Calculated properties

Ta3TiC4 (P4/mmm, no. 123)
functional: PBEsol
lattice constant a: 3.122 angstrom
lattice parameter c: 8.813 angstrom

ThRhGa (P-62m)
functional: r2SCAN
lattice constant a: 7.182 angstrom
lattice parameter c: 4.093 angstrom
expt.: a = 7.214, c = 4.044 Å (Fe2P type)

Cd8Zn3HgS2Se10 (P1, no. 1), Bi-for-Se substitution (Bi_Se) (site 4 of 10), substitution level 1/10
functional: PBE
lattice constant a: 8.215 angstrom
b lattice parameter: 8.457 angstrom
lattice parameter c: 11.26 angstrom
doped-site bond distance d_avg, averaged over the 4 nearest neighbours: 2.783 angstrom
atomic volume change ΔΩ/Ω0: 2.483 %

RbMo3Te3 (P63/m)
functional: PBEsol
lattice constant a: 9.825 angstrom
lattice parameter c: 4.571 angstrom
expt.: a = 9.76, c = 4.6 Å

CdIn6As4Sb3 (P1), far pair
functional: r2SCAN
lattice constant a: 7.688 angstrom
b lattice parameter: 11.75 angstrom
lattice parameter c: 11.77 angstrom
minimum distance between the two cadmium atoms: 6.290 angstrom

Mg2TiGeO6 (R3)
functional: PBE
lattice constant a: 5.064 angstrom
lattice parameter c: 13.94 angstrom
volumetric mass density: 4.268 g cm⁻³
mean nearest-neighbour (NN) spacing: 1.917 angstrom
average bond length from Ge to its 6 closest atoms: 1.943 angstrom

HfZrS2Se2 (P3m1, no. 156), Cl-for-S substitution (Cl_S) (next to 3 Hf), substitution level 1/8
functional: PBE+D3(BJ)
lattice constant a: 3.661 angstrom
lattice parameter c: 11.87 angstrom
doped-site bond distance d_avg, averaged over the 3 nearest neighbours: 2.664 angstrom
atomic volume change ΔΩ/Ω0: -0.257 %

α-cristobalite SiO2 (P4_12_12, no. 92)
functional: PBEsol
lattice constant a: 5.045 angstrom
lattice parameter c: 7.035 angstrom
volumetric mass density: 2.228 g cm⁻³
mean nearest-neighbour (NN) spacing: 1.620 angstrom
minimum atomic pair distance r_min: 1.620 angstrom
expt.: a = 4.973, c = 6.924 Å (α-cristobalite), density 2.26 g/cm³ (cristobalite, X-ray density, phase in fly ash sintered at 1200 C, X-ray diffraction)

TiO (P6_3/mmc, no. 194), Pb-for-Ti substitution (Pb_Ti), substitution level 1/18
functional: PBEsol
lattice constant a: 2.791 angstrom
lattice parameter c: 5.810 angstrom
doped-site bond distance d_avg, averaged over the 6 nearest neighbours: 2.469 angstrom
atomic volume change ΔΩ/Ω0: 4.771 %

Si4C3Ge (P-43m, no. 215)
functional: PBE
lattice constant a: 4.698 angstrom

GeSi2O6 (C2, no. 5), Al-for-Si substitution (Al_Si), x_Al = 25%
functional: PBE
lattice constant a: 8.872 angstrom
b lattice parameter: 5.114 angstrom
lattice parameter c: 5.754 angstrom
doped-site bond distance d_avg, averaged over the 4 nearest neighbours: 1.748 angstrom
atomic volume change ΔΩ/Ω0: 6.149 %

Ta3Mo3Al2C4 (P3m1)
functional: PBEsol
lattice constant a: 3.052 angstrom
lattice parameter c: 18.73 angstrom

WPt3 (I4/mmm, no. 139)
functional: PBE
lattice constant a: 3.919 angstrom
lattice parameter c: 8.077 angstrom
volumetric mass density: 20.59 g cm⁻³
mean nearest-neighbour (NN) spacing: 2.771 angstrom
minimum atomic pair distance r_min: 2.771 angstrom

Co5Pd (R32), Fe substituting for Co (next to 9 Co and 3 Pd), 1 in 20
functional: PBEsol
lattice constant a: 4.370 angstrom
lattice parameter c: 12.19 angstrom
doped-site bond distance d_avg, averaged over the 12 nearest neighbours: 2.516 angstrom
atomic volume change ΔΩ/Ω0: 0.415 %

MoVS4 (P-6m2), Br substituting for S (next to 3 V), 1 in 16
functional: PBE+D3(BJ)
lattice constant a: 3.146 angstrom
lattice parameter c: 11.97 angstrom
doped-site bond distance d_avg, averaged over the 3 nearest neighbours: 2.539 angstrom
atomic volume change ΔΩ/Ω0: 1.428 %

monoclinic NaOH (P2_1/m, no. 11), F-for-O substitution (F_O), 12.5% F doping, +0.75% biaxial strain in the (010) plane
functional: PBEsol
lattice constant a: 3.432 angstrom
b lattice parameter: 3.362 angstrom
lattice parameter c: 5.697 angstrom
average nearest-neighbor distance at the doped site: 1.525 angstrom
atomic volume change ΔΩ/Ω0: 0.000 %

ScNbS2Se2 (P3m1, no. 156), I-for-Se substitution (I_Se) (next to 3 Nb), substitution level 1/8
functional: PBE+D3(BJ)
lattice constant a: 3.427 angstrom
lattice parameter c: 12.44 angstrom
doped-site bond distance d_avg, averaged over the 3 nearest neighbours: 2.858 angstrom
atomic volume change ΔΩ/Ω0: 3.820 %

GaNbSi2 (P2_1, no. 4)
functional: PBEsol
lattice constant a: 4.745 angstrom
b lattice parameter: 5.082 angstrom
lattice parameter c: 5.013 angstrom
volumetric mass density: 6.044 g cm⁻³
mean nearest-neighbour (NN) spacing: 2.561 angstrom
angle β between the conventional lattice vectors a and c: 95.96 deg

In2GaTe2S2 (Pm, no. 6)
functional: PBE
lattice constant a: 7.576 angstrom
b lattice parameter: 4.148 angstrom
lattice parameter c: 13.59 angstrom
volumetric mass density: 4.817 g cm⁻³
mean nearest-neighbour (NN) spacing: 2.601 angstrom
angle β between the conventional lattice vectors a and c: 92.43 deg

orthorhombic FeB4
functional: PBEsol
lattice constant a: 4.465 angstrom
b lattice parameter: 5.261 angstrom
lattice parameter c: 2.991 angstrom
volumetric mass density: 4.684 g cm⁻³
mean nearest-neighbour (NN) spacing: 1.757 angstrom
minimum atomic pair distance r_min: 1.699 angstrom
expt.: a = 4.579, b = 5.298, c = 2.999 Å (orthorhombic Pnnm, single crystal X-ray diffraction, on the paper's own axes)

Sr2TiMnO6 (Fm-3m, no. 225), F-for-O substitution (F_O), substitution level 1/24
functional: LDA
remark: not the ground state
lattice constant a: 7.601 angstrom
doped-site bond distance d_avg, averaged over the 2 nearest neighbours: 2.004 angstrom
atomic volume change ΔΩ/Ω0: 0.368 %

Zn2GeSiN4 (Pc)
functional: PBE
lattice constant a: 5.161 angstrom
b lattice parameter: 5.395 angstrom
lattice parameter c: 8.212 angstrom
volumetric mass density: 5.359 g cm⁻³
mean nearest-neighbour (NN) spacing: 1.846 angstrom
angle β between the conventional lattice vectors a and c: 128.8 deg

WMo3Te8 (Imm2, no. 44)
functional: rVV10
lattice constant a: 3.599 angstrom
b lattice parameter: 28.46 angstrom
lattice parameter c: 6.233 angstrom

4H-Ge, substitutional Al atom (Al_Ge) (site 2 of 2), substitution level 1/32
functional: PBEsol
lattice constant a: 4.011 angstrom
lattice parameter c: 13.19 angstrom
doped-site bond distance d_avg, averaged over the 4 nearest neighbours: 2.454 angstrom
atomic volume change ΔΩ/Ω0: -0.146 %